When C28H30O2S2 (P-1) is measured, the volume is 9.95 Å³/atom (293 K, diffraction). With HSE06+D3, we obtain for C₂₈H₃₀O₂S₂ (P1̄) a V/N of 9.5 Å3/atom.
Calculations on NbRu3O8 (C2/m) (-1% biaxial strain in the (001) plane) with GGA-PBEsol yield a V/N of 10.7 Å3/atom.
With PET-OMat-S (machine-learned potential), we obtain for Hf₃TiTa₄Si₄ (Amm2) (ε_[010] = -3%, uniaxial) a V/N of 17.3 Å3/atom.
With GGA-PBEsol, we obtain for Pt2PdSi2 (P4/mbm) a V/N of 14.2 Å3/atom.
With SevenNet-l3i5 (machine-learned potential), we obtain for PdRh₃Ni₄As₂P₂ (Fmm2) a V/N of 12.9 Å3/atom.
Calculations on MgSn₅O₆ (P4mm) with PBEsol+D3(BJ) yield a theoretical bandgap of 0.41 eV.
With GGA-PBEsol, we obtain for Lu₂SSe₂ (Immm) (ε_[001] = +2%, uniaxial) a harmonic average of the effective mass of holes over crystal directions of 0.328 m_0, an energy difference ΔE with respect to the unstrained lattice of 1.541 meV/atom and an axial stress under uniaxial loading (tensile positive) of 1.067 GPa.
Calculations on Al₂WO₆ (P3̄1m) with HSE yield a formation energy of -2.66 eV atom⁻¹.
Calculations on TiCoCuNi (F4̄3m) with r²SCAN (remark: doubtful: the cell is unstable against strain in DFT) yield a C11 of 129.3 GPa, a C12 of 227.1 GPa and a C44 of 101.1 GPa.
With PBEsol+DMFT, we obtain for AgNiS₂ (P6₃/mmc) ((0001) in-plane biaxial strain of +2.25%) a maximum PM-phase persistent d-shell moment of 0.316 Bohr magnetons, a highest instantaneous on-site magnetic moment of the d electrons of 1.158 Bohr magnetons and a quasiparticle mass enhancement of 1.412.
With HSE06+D3, we obtain for Al4Te4BrClI2 (P1) an effective mass of electrons of 0.38 m_0.
Calculations on PtIrCu₂Al₆ (P3m1) with WC yield a D(E) averaged from about 0.2 eV below to about 0.2 eV above E_F of 0.212 states/eV per atom.
Calculations on Fe₃TlCd₂ (P4/mmm) with r²SCAN yield a V/N of 16.8 Å3/atom.
Calculations on SnZnTe2 (P3m1) with rev-vdW-DF2 yield a Voigt–Reuss–Hill shear modulus of 11.39 GPa, a modulus of elasticity (Hill average) of 29.35 GPa, a C11 of 55.00 GPa, a C12 of 22.62 GPa, a C13 of 10.96 GPa and a C33 of 26.87 GPa.
With PET-OMAD-S (machine-learned potential), we obtain for CaCu₂Al (P6₃/mmc) (remark: without LO-TO splitting) a highest phonon wavenumber at q = 0 (without LO–TO splitting) of 337 cm^-1.
With GGA-PBEsol, we obtain for Hf4Pt3Co (Pm) a lowest zone-centre optic mode frequency (negative when imaginary) of 63.34 cm^-1.
With GGA-PBEsol, we obtain for Bi₂LaAlO₆ (P4/mmm) a formation energy of -1.70 eV atom⁻¹.
With PET-OMat-S (machine-learned potential), we obtain for TiFe₃Tl₂ (P4/mmm) a Voigt–Reuss–Hill shear modulus of 23.22 GPa, a modulus of elasticity (Hill average) of 62.65 GPa, a C11 of 111.1 GPa, a C12 of 76.35 GPa, a C13 of 56.40 GPa and a C33 of 66.44 GPa.
With GGA-PBEsol, we obtain for CsNa2Cl3 (P-3m1) a C13 of 15.93 GPa, a C33 of 37.23 GPa, a C44 of 15.70 GPa, a ν (Hill average) of 0.276, a polycrystalline longitudinal elastic wave velocity v_l of 3.496 km/s and a speed of sound (shear waves, polycrystal) of 1.944 km/s.
Calculations on HfPdFeGa (I4̄m2) with MGGAC yield a D(E) averaged from about 0.4 eV below to about 0.4 eV above E_F of 0.525 states/eV per atom and a largest on-site spin moment of 1.917 Bohr magnetons.
In the lab, Fe3Ga (Fm-3m) shows an ordered moment of 1.7 μB (for Fe). Calculations on L12 Fe₃Ga with GGA-PBEsol yield a D(E) averaged from about 0.2 eV below to about 0.2 eV above E_F of 0.493 states/eV per atom, a Fermi velocity averaged over the Fermi surface of 2.787 10⁵ m/s, a spin polarization near E_F of -22.66 % and a largest on-site spin moment of 2.370 Bohr magnetons.
With HSE06+D3, we obtain for C₆H₁₈SSi₂ (C2/c) (at 2 gigapascals) a theoretical bandgap of 6.44 eV.
With HSE, we obtain for Co₇Ga (I4/mmm) (remark: doubtful) a V/N of 11.7 Å3/atom.
With SOGGA, we obtain for ZnCdHg₃S₂Te₃ (Pm) ((001) in-plane biaxial strain of +0.5%) a V/N of 29.0 Å3/atom.